{"compound": "Ba2NdSbO6", "space_group": "R-3, no. 148", "system": "Sb vacancy", "method": "r²SCAN with HSE06 band edges", "remark": "further charges may be stable", "ZPL of the conduction-band-to-defect transition (initial charge state -1) [eV]": 3.07, "Franck–Condon relaxation energy on electron trapping by the -1 charge state [eV]": 2.97}
{"compound": "Mo0.233Mn0.767B", "space_group": "Cmcm", "system": "random alloy", "method": "r2SCAN", "mean first-shell distance R for Mo–B pairs [Å]": 2.29, "mean first-shell distance R for Mn–B pairs [Å]": 2.24}
{"compound": "LaNi2Al5", "space_group": "Immm", "system": "(100) surface, ending in LaNi2Al5 over LaNi2Al5", "method": "r2SCAN", "direction-averaged surface stress (tensile positive) [N/m]": 1.9}
{"compound": "rutile SnO2", "space_group": "P42/mnm", "system": "Si on Sn's site", "method": "HSE06", "spectral width of the emission at T = 300 K (e⁻ capture, initial q = +1) [eV]": 0.71}
{"compound": "BaHfSi3O9", "space_group": "P-6c2, no. 188", "system": "Si vacancy", "method": "HSE06", "remark": "further charges may be stable", "(-2/-4) charge transition level above the VBM [eV]": 3.86, "(-2/-4) charge transition level below the CBM [eV]": 2.62}
{"compound": "CuCoF4(111) surface", "space_group": "Cmmm, no. 65", "system": "2 F termination above CuCo", "method": "r²SCAN+U", "direction-averaged surface stress (tensile positive) [N/m]": 2.3}
{"compound": "Sr2Au4GaSi3", "space_group": "P-4m2", "system": "(001) surface, ending in half a plane of Au over GaSi", "method": "r2SCAN", "work function [eV]": 4.67}
{"compound": "Mo0.5Ir0.5O2", "space_group": "P42/mnm", "system": "random alloy", "method": "r²SCAN+U", "mean first-shell distance R for Mo–O pairs [Å]": 2.02, "mean first-shell distance R for Ir–O pairs [Å]": 2.00}
{"compound": "BaSiN2", "space_group": "Cmce, no. 64", "system": "substitutional La on the Ba site, at the allowed chemical potentials that minimize its formation energy", "method": "r²SCAN with HSE06 band edges", "remark": "further charges may be stable", "formation energy at the VBM for charge state +1 [eV]": -1.77}
{"compound": "magnesium selenate", "space_group": "Pnma, no. 62", "system": "Mg vacancy, atomic chemical potentials pinned by the products of host decomposition", "method": "r²SCAN with HSE06 band edges", "formation energy for E_F in the middle of the band gap [eV]": 2.40}
{"compound": "Ca2Cu6P5(101) surface", "space_group": "I4/mmm, no. 139", "system": "Cu termination above P, P, Cu and Ca", "method": "r2SCAN", "direction-averaged surface stress (tensile positive) [N/m]": 1.4}
{"compound": "1T-ZrSe2", "space_group": "P-3m1", "system": "interstitial Zr", "method": "r²SCAN+rVV10 with HSE06 band edges", "remark": "further charges may be stable", "(+4/+3) charge transition level above the VBM [eV]": 0.82, "(+4/+3) charge transition level below the CBM [eV]": 0.14, "(+3/+2) charge transition level above the VBM [eV]": 0.89, "(+3/+2) charge transition level below the CBM [eV]": 0.08, "(+2/+1) charge transition level above the VBM [eV]": 0.93, "(+2/+1) charge transition level below the CBM [eV]": 0.03}
{"compound": "Po", "space_group": "Pm-3m", "method": "r²SCAN+rVV10", "atomic volume [Å^3/atom]": 36.5, "experiment": "volume 37.43 Å³/atom (283 K, diffraction)"}
{"compound": "zinc-blende indium phosphide", "system": "Sn hopping between interstitial positions, net charge 0", "method": "HSE06", "3D migration barrier [eV]": 0.86}
{"compound": "BaPdF4", "space_group": "I4/mcm", "system": "(001) surface, ending in half a plane of Pd over 2 F", "method": "r2SCAN", "surface energy [J/m^2]": 0.29}
{"compound": "hcp yttrium trihydride(10-10) surface", "space_group": "P63cm, no. 185", "system": "H termination above YH, H and YH3", "method": "r2SCAN", "displacement of surface hydrogen atoms away from the middle of the slab [Å]": 0.13}
{"compound": "GdSeAt", "space_group": "Pmmn, no. 59", "method": "HSE06", "calculated monolayer energy gap [eV]": 3.09}
{"compound": "Fe5B3(101) surface", "space_group": "I4/mcm, no. 140", "system": "a half-occupied layer of B termination above Fe, B and Fe", "method": "r2SCAN", "displacement of surface boron atoms away from the middle of the slab [Å]": -0.38}
{"compound": "SrAu3Al2", "space_group": "Pnma", "system": "(101) surface, ending in 2 Au over Sr and 2 Al", "method": "r2SCAN", "direction-averaged surface stress (tensile positive) [N/m]": 0.2}
{"compound": "AgMg2AlSe4", "space_group": "I-42m, no. 121", "system": "Mg-on-Ag antisite, at the allowed chemical potentials that minimize its formation energy", "method": "r²SCAN+rVV10 with HSE06 band edges", "formation energy for E_F in the middle of the band gap [eV]": 0.37}
{"compound": "CdGaAsS", "space_group": "R3m, no. 160", "system": "S vacancy, at the allowed chemical potentials that minimize its formation energy", "method": "r²SCAN with HSE06 band edges", "formation energy at the VBM for charge state +2 [eV]": 0.45, "formation energy at the VBM for charge state +1 [eV]": 1.15, "formation energy at the VBM for charge state 0 [eV]": 1.08, "formation energy at the VBM for charge state -1 [eV]": 2.77, "formation energy at the VBM for charge state -2 [eV]": 4.53}
{"compound": "BiMnO(PO4)", "space_group": "P21/c, no. 14", "system": "(010)-oriented surface, O termination above O", "method": "r²SCAN+U", "E_CBM − E_SS (lowest unoccupied surface state) [eV]": 0.49, "direction-averaged surface stress (tensile positive) [N/m]": 0.6}
{"compound": "alpha-quartz GeO2", "space_group": "P3121", "system": "Si on Ge's site next to interstitial H", "method": "r2SCAN", "remark": "the host may rearrange around Si_Ge–H_i(-1)", "metastable acceptor ionization energy (0/-1) [eV]": 3.48}
{"compound": "thortveitite (scandium disilicate)", "system": "(110)-oriented surface, 2 O termination above Sc", "method": "r2SCAN", "energy of occupied surface states above the valence band maximum [eV]": 0.42, "direction-averaged surface stress (tensile positive) [N/m]": 2.2}
{"compound": "rhombohedral boron carbide(10-11) surface", "system": "a half-occupied layer of B termination above C and, on the other side, a half-occupied layer of B termination above B and 2 B", "method": "r2SCAN", "γ_avg [J/m^2]": 3.09, "average of the principal surface stresses (mean of both faces, tension positive) [N/m]": 1.7}
{"compound": "InAlP2", "space_group": "P-4m2, no. 115", "system": "P-on-In antisite", "method": "HSE06", "ZPL of the conduction-band-to-defect transition (initial charge state +2) [eV]": 1.19, "Franck–Condon relaxation energy on electron trapping by the +2 charge state [eV]": 0.27, "mean phonon energy ħω for electron capture at q = +2 [meV]": 35, "lower-bound estimate of the Huang–Rhys parameter S for electron trapping in charge state +2": 7.6, "classical barrier height E_b for radiationless electron capture at defect charge +2 [eV]": 0.80, "emission peak energy for radiative electron capture in charge state +2 [eV]": 0.92}
{"compound": "Na3NiH5(110) surface", "space_group": "Cmcm, no. 63", "system": "H termination above Na, from the bulk band edges", "method": "r2SCAN", "valence band maximum below the vacuum level [eV]": 3.69}
{"compound": "GdMoO4Cl(001) surface", "space_group": "C2/m, no. 12", "system": "Cl termination above Gd, 2 O, O and Mo, from the bulk band edges", "method": "r2SCAN", "CBM depth below vacuum [eV]": 5.65}
{"compound": "TaOBr2", "space_group": "C2/m, no. 12", "method": "HSE06", "calculated monolayer energy gap [eV]": 1.87}
{"compound": "silver metasilicate", "space_group": "P212121, no. 19", "system": "H in an interstitial position", "method": "HSE06", "(+1/0) charge transition level above the VBM [eV]": 1.93, "donor ionization energy (+1/0) [eV]": 0.09}
{"compound": "akimotoite (magnesium metasilicate)", "system": "Mg-on-Si antisite", "method": "r²SCAN with HSE06 band edges", "remark": "further charges may be stable", "ZPL of the conduction-band-to-defect transition (initial charge state -1) [eV]": 5.20, "Franck–Condon relaxation energy on electron trapping by the -1 charge state [eV]": 1.61, "mean phonon energy ħω for electron capture at q = -1 [meV]": 85, "lower-bound estimate of the Huang–Rhys parameter S for electron trapping in charge state -1": 18.8, "classical barrier height E_b for radiationless electron capture at defect charge -1 [eV]": 2.01, "emission peak energy for radiative electron capture in charge state -1 [eV]": 3.60}
{"compound": "Rb2In2(Te4O10)(TeO3)2", "space_group": "P-1, no. 2", "system": "self-trapped hole (STH)", "method": "r2SCAN", "polaron binding energy [eV]": 0.61, "energy level above the valence band maximum [eV]": 1.64, "strain energy of the distorted lattice [eV]": 1.03, "hopping barrier [eV]": 0.28}